DFT results

cubic FeLaO3 in Pm-3m by r2SCAN meta-GGA -> average DOS within approximately ±0.2 eV of the Fermi level 0.297 states/eV per atom, near-EF spin polarization -33.80 %, maximum site-projected spin moment 3.726 μB [measured: FeLaO3 (Pnma): ordered moment = 4.4 μB (for Fe, 110 K, neutron powder diffraction)]
NiCoSi2 in Pmm2, +1.5% shear strain between [001] and [010] by r2SCAN meta-GGA -> average DOS within approximately ±0.2 eV of the Fermi level 0.245 states/eV per atom, ⟨vF⟩ 5.176 10⁵ m/s, near-EF spin polarization -30.19 %, maximum site-projected spin moment 0.555 μB
PrAgH2 in P-3m1, at 1.5 GPa by r2SCAN meta-GGA -> average DOS within approximately ±0.2 eV of the Fermi level 0.370 states/eV per atom, ⟨vF⟩ 1.589 10⁵ m/s, near-EF spin polarization 66.57 %, maximum site-projected spin moment 1.885 μB
WC-type NbN in P-6m2, +1% uniaxial strain along [0001] by LDA+SOC -> average DOS within approximately ±0.2 eV of the Fermi level 0.116 states/eV per atom
CoFe2 in Fmmm, -1.5% biaxial strain in the (010) plane by DFT-LDA -> average DOS within approximately ±0.2 eV of the Fermi level 0.657 states/eV per atom, ⟨vF⟩ 4.005 10⁵ m/s, near-EF spin polarization -41.07 %, maximum site-projected spin moment 2.534 μB
Ta6AuPd in Pm-3 by DFT (PBE) -> average DOS within approximately ±0.2 eV of the Fermi level 1.185 states/eV per atom
BeHg2SiC2 in P-6m2 by rev-vdW-DF2 -> average DOS within approximately ±0.2 eV of the Fermi level 0.360 states/eV per atom
PaN in P63mc by DFT (PBEsol) -> average DOS within approximately ±0.2 eV of the Fermi level 1.251 states/eV per atom, ⟨vF⟩ 1.934 10⁵ m/s, Voigt–Reuss–Hill shear modulus 42.81 GPa, E_Hill 116.7 GPa, energy relative to the rock-salt phase 575.9 meV/atom, Poisson's ratio (Voigt–Reuss–Hill average) 0.363
ordered PtNiGe0.5Si1.5 in Pm, -1.6% biaxial strain in the (010) plane by DFT (PBEsol) -> average DOS within approximately ±0.2 eV of the Fermi level 0.260 states/eV per atom, energy difference ΔE with respect to the unstrained lattice 4.733 meV/atom, average of the two in-plane principal stresses (tension taken as positive) -3.576 GPa
Sn2Au3Ni3 in Amm2 by DFT (PBEsol) -> average DOS within approximately ±0.2 eV of the Fermi level 0.602 states/eV per atom
ZrTaNbN3 in Imm2, +0.5% uniaxial strain along [100] by rev-vdW-DF2 -> average DOS within approximately ±0.2 eV of the Fermi level 0.379 states/eV per atom
NbTaSi in Ima2 by optB88-vdW -> average DOS within approximately ±0.2 eV of the Fermi level 0.644 states/eV per atom
ordered Ti0.5Zr0.5Te2 in P2/m, at 4 GPa by r2SCAN+D3(BJ) -> average DOS within approximately ±0.2 eV of the Fermi level 0.312 states/eV per atom
CoMn in P-6m2 by DFT (PBEsol) -> average DOS within approximately ±0.2 eV of the Fermi level 1.283 states/eV per atom, ⟨vF⟩ 3.202 10⁵ m/s
A15 Nb3Ga in Pm-3n by DFT (PBE) -> average DOS within approximately ±0.2 eV of the Fermi level 1.556 states/eV per atom
Sn2Cu5Ag in Pmm2 by DFT (PBEsol) -> average DOS within approximately ±0.2 eV of the Fermi level 0.249 states/eV per atom
WN in P63/mmc by DFT (PBEsol) -> average DOS within approximately ±0.2 eV of the Fermi level 0.391 states/eV per atom
Pt3Co5Fe2 in P3m1 by DFT (PBE) -> average DOS within approximately ±0.2 eV of the Fermi level 1.107 states/eV per atom, near-EF spin polarization -58.64 %, maximum site-projected spin moment 2.633 μB
hcp Pb in P63/mmc by r2SCAN meta-GGA -> average DOS within approximately ±0.2 eV of the Fermi level 0.520 states/eV per atom, ⟨vF⟩ 12.12 10⁵ m/s
W5Nb in Cmmm, at 3 GPa by r2SCAN meta-GGA -> average DOS within approximately ±0.2 eV of the Fermi level 0.387 states/eV per atom
Hf3VCN3 in Amm2, +4.5% shear strain between [010] and [001] by DFT (PBE) -> average DOS within approximately ±0.2 eV of the Fermi level 0.365 states/eV per atom, near-EF spin polarization 13.35 %, maximum site-projected spin moment 0.928 μB, energy difference ΔE with respect to the unstrained lattice 10.83 meV/atom, τ_shear 6.726 GPa
ZnPtSc4 in C2/m by PBE+rVV10L -> average DOS within approximately ±0.2 eV of the Fermi level 1.405 states/eV per atom
WVO5 in I4mm, on the lattice of GeWO5 by r2SCAN meta-GGA -> average DOS within approximately ±0.2 eV of the Fermi level 0.303 states/eV per atom
ReWS3Se in P3m1 by revTPSS -> average DOS within approximately ±0.2 eV of the Fermi level 0.456 states/eV per atom, near-EF spin polarization 20.09 %, maximum site-projected spin moment 0.471 μB
Li2N3 in C2/m by DFT-LDA -> average DOS within approximately ±0.2 eV of the Fermi level 0.082 states/eV per atom
Zn2PdTi in Fm-3m, +2.4% uniaxial strain along [110], other dimensions held by AM05 -> average DOS within approximately ±0.2 eV of the Fermi level 0.506 states/eV per atom, ⟨vF⟩ 3.123 10⁵ m/s, energy difference ΔE with respect to the unstrained lattice 7.397 meV/atom, axial stress under uniaxial loading (tensile positive) 6.461 GPa
SnPbO2Te in I4mm by optB88-vdW -> average DOS within approximately ±0.2 eV of the Fermi level 0.311 states/eV per atom
SnVS3Se in P3m1 by DFT-LDA -> average DOS within approximately ±0.2 eV of the Fermi level 0.420 states/eV per atom, near-EF spin polarization 69.65 %, maximum site-projected spin moment 1.011 μB
MgSnAs2 in R3m, -0.75% uniaxial strain along [11-20] by DFT (PBE) (remark: doubtful) -> average DOS within approximately ±0.2 eV of the Fermi level 0.074 states/eV per atom
BP in P63/mmc by DFT-LDA -> average DOS within approximately ±0.2 eV of the Fermi level 0.262 states/eV per atom, ⟨vF⟩ 10.39 10⁵ m/s, energy relative to zinc blende 1191 meV/atom
ZrN in P63/mmc by RPBE -> average DOS within approximately ±0.2 eV of the Fermi level 0.281 states/eV per atom
NbO2 in I41/amd, +3% uniaxial strain along [001] by DFT (PBEsol) -> average DOS within approximately ±0.2 eV of the Fermi level 0.257 states/eV per atom, energy difference ΔE with respect to the unstrained lattice 8.046 meV/atom, axial stress under uniaxial loading (tensile positive) 7.585 GPa